Calculated properties

crystal & space group & case & method & remark & result & experimental value \\
\hline
Tl$_{2}$PdHgCl$_{6}$ & C2/m & shear strain of +4.5% between the [001] and [010] directions & hybrid DFT (HSE06) & - & calculated direct band gap 2.924 eV & - \\
CuAlGaS$_{3}$Br & Cm & shear strain of +1.5% between the [001] and [010] directions & DFT (r2SCAN) & - & ε$_{s}$ 8 & - \\
Sc$_{3}$InN$_{4}$ & Pm-3m & under an applied pressure of 3 GPa & DFT (r2SCAN) & without LO-TO splitting & ω$_{max}$(Γ) 555 cm⁻¹ & - \\
calcium hexafluorosilicate & R3̄, rhombohedral & - & DFT (r2SCAN) & - & average volume per atom 14 A^3/atom & - \\
K$_{3}$Na$_{3}$H$_{4}$F$_{2}$ & Cm & - & DFT (PBEsol) & - & longitudinal wave velocity of the polycrystalline aggregate 4.576 km s⁻¹; v$_{t}$ (polycrystal) 2.769 km s⁻¹; elastic-constant Debye temperature T$_{D}$ 353.0 K & - \\
Al$_{4}$SiC$_{4}$ & P6$_{3}$mc & - & PET-OMat-S (machine-learned potential) & - & average volume per atom 11 A^3/atom & volume = 11.20 Å³/atom (298 K, diffraction) \\
CoGe & P6/mmm & - & hybrid DFT (HSE06) & - & average volume per atom 13 A^3/atom & - \\
Sn$_{2}$O$_{3}$ & C2/m & +1% equibiaxial strain in (001) & DFT (LDA) & - & strain energy E$_{s}$ 1.275 meV atom⁻¹; average in-plane normal stress (+ tensile, − compressive) 1.380 GPa & - \\
VCu & P4/mmm & at the lattice parameters of VPt & DFT (r2SCAN) & - & DOS near E$_{F}$ (about ±0.2 eV) 1.244 states/eV per atom; average Fermi velocity 3.239 10⁵ m/s & - \\
AuSnBi & F-43m & - & hybrid DFT (HSE06) & - & average volume per atom 27 A^3/atom & - \\
LaAl & P2$_{1}$/m & - & DFT (r2SCAN) & - & DOS near E$_{F}$ (about ±0.4 eV) 1.008 states/eV per atom; maximum zone-centre vibrational frequency of the computational cell 320.0 cm⁻¹ & - \\
AgTeO$_{3}$ & P2$_{1}$/m & - & DFT (r2SCAN) & - & softest optical mode frequency at q = 0 (negative if unstable) 16.11 cm⁻¹ & - \\
GaIn$_{2}$Sb$_{3}$ & P3m1 & - & DFT (PBEsol) & - & bulk modulus K 45 GPa & - \\
MgZn$_{2}$O$_{3}$ & I-4m2 & under an applied pressure of 4 GPa & DFT (PBEsol) & - & softest optical mode frequency at q = 0 (negative if unstable) 112.9 cm⁻¹; Tr(κ$_{L}$)/3 at 300 K 31.42 W/(m·K); lattice thermal conductivity perpendicular to the c axis at 300 K 34.84 W/(m·K); orientation-averaged phonon thermal conductivity at 300 K for isotopically pure material 34.07 W/(m·K) & - \\
Pd$_{4}$AuSn & C2/m & ε_[001] = +1.5%, uniaxial & DFT (r2SCAN) & without LO-TO splitting & ω$_{max}$(Γ) 195 cm⁻¹ & - \\
YTiN2 & R-3m & - & DFT (PBEsol) & - & directionally averaged resistivity–mean free path product 11.03 10⁻¹⁶ Ω m²; in-plane ρλ product 11.95 10⁻¹⁶ Ω m²; product of resistivity and electron mean free path along the c direction 9.555 10⁻¹⁶ Ω m²; ν (Hill average) 0.215; longitudinal wave velocity of the polycrystalline aggregate 8.544 km s⁻¹; v$_{t}$ (polycrystal) 5.146 km s⁻¹ & - \\